Computed values

Y8SiTe4S3 (R-3m) by r²SCAN+rVV10 → volume per atom 25.3 Å3/atom
Rb$_{2}$CePuSe$_{4}$ (P2/m, No. 10) by r²SCAN+rVV10 → volume per atom 32.3 Å3/atom
ZrTi$_{2}$Zn$_{3}$ (P4/mmm, No. 123) by r2SCAN meta-GGA → volume per atom 16.3 Å3/atom
UIr$_{3}$B$_{2}$ (P6/mmm, No. 191) by r2SCAN meta-GGA → volume per atom 13.5 Å3/atom; vs observed: volume 13.24 Å³/atom (diffraction)
Ca$_{2}$(CN$_{2}$)I$_{2}$ (C2/m, No. 12) by r²SCAN+rVV10 → volume per atom 25.3 Å3/atom
Zr$_{2}$CrIr$_{2}$CuAl$_{2}$ (P-4m2, No. 115) by r2SCAN meta-GGA → volume per atom 15.7 Å3/atom
SrAgIrF$_{6}$ (P-31c, No. 163) by r2SCAN meta-GGA → volume per atom 14.1 Å3/atom
Cs$_{2}$Mg$_{2}$S$_{3}$ (C2/m, No. 12) by r²SCAN+rVV10 → volume per atom 29.2 Å3/atom
Cu$_{9}$Ag (Cmmm, No. 65) by r2SCAN meta-GGA → volume per atom 12.0 Å3/atom
CsBC$_{4}$N$_{4}$ (I4$_{1}$/a, No. 88) by r2SCAN meta-GGA → volume per atom 20.5 Å3/atom; vs observed: volume 20.44 Å³/atom (293 K, diffraction)
Ba2Sr3Ag4 (P21/c) by r2SCAN meta-GGA → volume per atom 35.5 Å3/atom
Ba$_{2}$AgAu$_{3}$Sb$_{4}$ (P-4m2, No. 115) by r²SCAN+rVV10 → volume per atom 26.5 Å3/atom
NiRh$_{2}$Ir$_{3}$ (C2/c, No. 15) by r2SCAN meta-GGA → volume per atom 13.6 Å3/atom
La$_{5}$InSi$_{2}$ (I4/mcm, No. 140) by r2SCAN meta-GGA → volume per atom 30.6 Å3/atom
Pd$_{13}$Bi$_{3}$ (Amm2, No. 38) by r2SCAN meta-GGA → volume per atom 16.7 Å3/atom
Li$_{2}$Tl$_{3}$NpSe$_{6}$ (C2/m, No. 12) by r²SCAN+rVV10 → volume per atom 25.2 Å3/atom
LaMg2Ni2 (I4/mmm) by r2SCAN meta-GGA → volume per atom 19.5 Å3/atom
Nb$_{6}$IrGa (Pm-3, No. 200) by r2SCAN meta-GGA → volume per atom 17.1 Å3/atom
CoPdPt$_{14}$ (Amm2, No. 38) by r2SCAN meta-GGA → volume per atom 15.1 Å3/atom
ZrCoBC (P4/nmm) by r2SCAN meta-GGA → volume per atom 10.5 Å3/atom
PbHgMnCl6 (P-31c) by r²SCAN+U+rVV10 → volume per atom 26.5 Å3/atom
BaPm2PtO5 (P4/mbm) by r2SCAN meta-GGA → volume per atom 14.9 Å3/atom
ScZr$_{2}$Cu$_{3}$ (P4/mmm, No. 123) by r2SCAN meta-GGA → volume per atom 17.2 Å3/atom
Mg4Ag5Sn (P4/mmm) by r2SCAN meta-GGA → volume per atom 18.7 Å3/atom
intermetallic AmAu4 (I4/mmm) by r2SCAN meta-GGA → volume per atom 21.2 Å3/atom
Y$_{2}$MnN$_{3}$ (Immm, No. 71) by r2SCAN meta-GGA → volume per atom 12.9 Å3/atom
PbMnTeO$_{6}$ (P312, No. 149) by r²SCAN+U → volume per atom 13.6 Å3/atom
Nb$_{7}$Ru$_{6}$B$_{8}$ (P6/m, No. 175) by r2SCAN meta-GGA → volume per atom 11.7 Å3/atom
TaPd$_{12}$Sn$_{3}$ (P4/mmm, No. 123) by r2SCAN meta-GGA → volume per atom 15.8 Å3/atom
Ba$_{5}$YSe$_{6}$ (C2/m, No. 12) by r²SCAN+rVV10 → volume per atom 33.3 Å3/atom
NaLiSnSe$_{2}$ (C2/m, No. 12) by r²SCAN+rVV10 → volume per atom 25.5 Å3/atom
Cs$_{3}$NaU$_{2}$S$_{6}$ (C2/m, No. 12) by r²SCAN+rVV10 → volume per atom 29.5 Å3/atom